First-principles data

r²SCAN gives SrAu₂GeS₂Se₂ (P2₁2₁2) (P21212 order with 46% unlike pairs) a volume of 26.8 Å³/atom.

In the lab, CO2 (Pa-3) at ambient pressure shows a volume of 14.82 Å³/atom (150 K, diffraction). r²SCAN+D3(BJ) gives carbon dioxide (P4₂/mnm) (at 1 GPa) a volume of 12.9 Å³/atom.